## NaCl-type CaTe
vdW-DF3-opt2 results
computed band gap: 1.43 eV
measured: optical gap 4.1 eV

## RbBO2 [R-3c, rhombohedral]
AM05 results
computed band gap: 4.05 eV

## Cs3Cu2I5 [Pnma, orthorhombic]
r2SCANh results
computed band gap: 3.66 eV
measured: optical gap 4.25 eV (as the lowest-energy peak, at 10 K, by photoluminescence excitation spectroscopy, on a single crystal)

## marcasite-type FeSe2 [Pnnm]
r2SCAN+D3 results
computed band gap: 0.80 eV
measured: band gap 0.9 eV

## rock-salt YbS [Fm-3m]
r2SCAN-L results
computed band gap: 0.00 eV
measured: optical gap 1.1 eV (optical absorption)

## rock-salt CdO
r2SCAN+D4 results
computed band gap: 0.11 eV
measured: band gap 0.84 eV (100 K, thermoreflectance)

## Tm2CdS4 [Fd-3m, cubic]
HSE06+D3 results
remark: 4f levels left out
computed band gap: 2.10 eV
measured: optical gap 2.4 eV (spinel, approximate, optical absorption)

## LiNbO3-type LiTaO3, based on the r2SCAN crystal structure
CAM-B3LYP results
computed band gap: 8.57 eV
measured: band gap 4.7 eV

## cubic CdSe [F-43m, cubic]
MS2 results
computed band gap: 0.89 eV
measured: band gap 1.7 eV (sphalerite, 300 K, direct)

## K2Ce(PO4)2 [I41/amd, tetragonal]
revPBE results
computed band gap: 1.37 eV
measured: K2Ce(PO4)2 (P21/c): band gap 2.46 eV (optical absorption)

## KEuSiS4 [P21], on the r2SCAN structure
mBJ results
computed band gap: 0.45 eV
measured: band gap 1.72 eV

## BiCdO2Cl [P21/m, monoclinic], geometry from r2SCAN plus rVV10 nonlocal correlation
r2SCAN0 results
computed band gap: 5.20 eV

## orthorhombic GdScO3
HSEsol results
computed band gap: 6.21 eV

## AgTe [Pnma]
LAK results
remark: it relaxed far from the starting structure
computed band gap: 0.73 eV
measured: band gap 0.73 eV (orthorhombic)

## skutterudite CoAs3 [Im-3]
HSE results
computed band gap: 0.49 eV
measured: band gap 0.18 eV (polycrystal, approximate, thermal activation, hot-pressed, Hall coefficient vs temperature)

## SiS2-type BeBr2
GGA-PBE results
computed band gap: 5.16 eV

## wurtzite MgTe [P63mc, hexagonal], geometry from r2SCAN plus rVV10 nonlocal correlation
DD-RSH-CAM with spin-orbit coupling results
computed band gap: 3.79 eV
measured: band gap 3.49 eV (β, wurtzite, direct)

## chalcopyrite AgAlTe2
HSE06+D3 results
computed band gap: 2.31 eV
measured: band gap 2.27 eV

## Zn2MoO4(TeO3) [P21], on the r2SCAN structure
HSE06 with spin-orbit coupling results
computed band gap: 4.79 eV

## C-type Sc2O3
optB86b-vdW results
computed band gap: 3.89 eV
measured: band gap 5.9 eV (single crystal)

## Li2CdGeS4 [Pmn21], on the r2SCAN structure
HISS results
computed band gap: 3.98 eV
measured: band gap 3.1 eV

## Cu2CdSiS4 [Pmn21, orthorhombic], based on the r2SCAN crystal structure
an optimally tuned hybrid with spin-orbit coupling results
computed band gap: 2.61 eV
measured: band gap 2.45 eV (wurtz-stannite, 300 K, indirect)

## rock-salt SnTe, based on the r2SCAN crystal structure
evGW0 results
computed band gap: 0.32 eV
measured: band gap 0.2 eV

## sulvanite (Cu3VS4), based on the r2SCAN crystal structure
PBE0 results
computed band gap: 2.76 eV
measured: band gap 1.3 eV (infrared absorption edge)